First-principles data

Compound  Space group  Case  Functional  Remark  Result  expt.
CaLaZn  I4mm  (110) surface, 7.6 Å film  r2SCAN meta-GGA  -  DOS within ~0.2 eV of E$_{F}$ 0.951 states/eV per atom  -
PdPtPTe$_{3}$  C2/m  -  r2SCAN+D3(BJ)-ATM  -  DOS within ~0.4 eV of E$_{F}$ 0.347 states/eV per atom; E$_{mix}$ (ref. Pd$_{2}$PTe$_{3}$ and Pt$_{2}$PTe$_{3}$, both P$\bar{3}$m1) 6.327 meV per atom  -
ordered Na$_{0.5}$Li$_{0.5}$O  P6$_{3}$/mmc  (11$\bar{2}$0)-oriented surface, 8.2 Å thick film  r2SCAN meta-GGA  -  ionisation energy 3.88 eV  -
TiSi2-type RuAl$_{2}$  -  -  mTASK  -  computed largest gap near E$_{F}$ 0.283 eV; computed energy gap between occupied and unoccupied states 0.283 eV  band gap = 0.3 eV (polycrystal, 95% dense, Arrhenius fit of resistivity above 500 K)
Bi$_{3}$SbSeTe$_{5}$  Cm  neutral bismuth vacancy ($\mathrm{V_{Bi}}$) (site 2 of 3), 30-site supercell  r2SCAN+D3(BJ)  -  average outward breathing displacement of the defect's nearest neighbours -0.037 Å; maximum atomic displacement in the host lattice 0.285 Å  -
HfSc$_{5}$Ru$_{4}$Ni$_{2}$  I4/mmm  -  DFT (PBEsol)  -  compression modulus 152 GPa  -
Ba$_{4}$Au$_{3}$Al  Pmm2  neutral barium vacancy ($\mathrm{V_{Ba}}$) (site 3 of 4), 32-site supercell  r2SCAN meta-GGA  -  average outward breathing displacement of the defect's nearest neighbours 0.095 Å; maximum atomic displacement in the host lattice 0.286 Å  -
ZnIn$_{2}$SnO$_{6}$  R3  neutral zinc-on-indium antisite ($\mathrm{Zn_{In}}$) (site 1 of 2), 40-site supercell  DFT (PBEsol)  -  net spin magnetisation per cell 1 Bohr magnetons; largest atomic spin magnetic moment 0.092 Bohr magnetons  -
NiGa5  I4/mcm  Mn substituting for Ni, 1 in 4  r2SCAN+rVV10  doubtful  substitution energy 1.15 eV  -
EuCuGa$_{2}$  Cmcm  -  r2SCAN meta-GGA  -  compression modulus 62 GPa  -
SrLa$_{5}$Ag$_{6}$  -  (010) thin film, film thickness ~8 Å, {110}-oriented with respect to the parent cubic axes  DFT-LDA  -  WF 3.22 eV  -
tantalum disilicide  P3$_{1}$12  arsenic on the silicon site ($\mathrm{As_{Si}}$), on 1 of 18 sublattice sites  MACE-MPA-0 (machine-learned potential)  -  substitution energy 0.70 eV  -
Au$_{2}$Ag$_{3}$  C2/m  -  DFT (PBEsol)  -  frequency of the lowest Γ-point optical mode (negative values denote imaginary frequencies) 82.98 cm^-1  -
TiWCoPt  Pmmm  -  N12  -  DOS within ~0.4 eV of E$_{F}$ 0.934 states/eV per atom  -
Pt2Cu  I4/mmm  (001) surface, 11.2 Å film  r2SCAN meta-GGA  -  mean nearest-neighbour (NN) spacing 2.626 Å; separation of the film's two opposite outermost atomic planes 9.153 Å; shortest nearest-neighbor distance 2.614 Å  -
CaMg6VO8  P4/mmm  neutral Mg vacancy (site 2 of 3), 32-atom cell, from the pure elements  r2SCAN meta-GGA  doubtful: the run may have ended in a false, metastable or unconverged electronic or spin state  formation energy 3.30 eV  -